Pb3In2O5F2 (I4/mmm) by DFT-PBEsol → ρ 8.603 g/cm^3, average nearest-neighbour interatomic distance 2.265 angstrom, a-axis length 4.160 angstrom, unit cell dimension c 21.62 angstrom, average distance from the Pb site to its first coordination shell 2.835 angstrom
Li3Ga2 (R-3m) by DFT-PBE → ρ 3.438 g/cm^3, average nearest-neighbour interatomic distance 2.685 angstrom, a-axis length 4.393 angstrom, unit cell dimension c 13.89 angstrom, avg. NN distance at the Ga site (14 neighbors) 2.895 angstrom; vs expt.: a = 4.367, c = 13.896 Å (diffraction)